PBEsol run on KTaO3 (space group Ima2, no. 46), compare: structure finished: electronic band gap from the PBE functional revised for solids (PBEsol) = 3.75 eV [experiment: KTaO3 (Pm-3m): band gap 3.5 eV (powder, diffuse reflectance)]
PBEsol run on U2Co5B4 (space group Fmmm, no. 69), compare: mixture finished: electronic band gap from the PBE functional revised for solids (PBEsol) = 0.00 eV
PBEsol run on Dy3TiBi5 (space group P6_3/mcm, no. 193), compare: mixture (remark: 4f levels left out) finished: electronic band gap from the PBE functional revised for solids (PBEsol) = 0.00 eV
PBEsol run on Li4Pt3O8 (space group R-3m, no. 166), compare: mixture finished: electronic band gap from the PBE functional revised for solids (PBEsol) = 1.26 eV
PBEsol run on TaZn3 (space group Pm-3m), compare: unasked finished: electronic band gap from the PBE functional revised for solids (PBEsol) = 0.00 eV
PBEsol run on ScCuGe (space group P-62m), compare: elements finished: electronic band gap from the PBE functional revised for solids (PBEsol) = 0.00 eV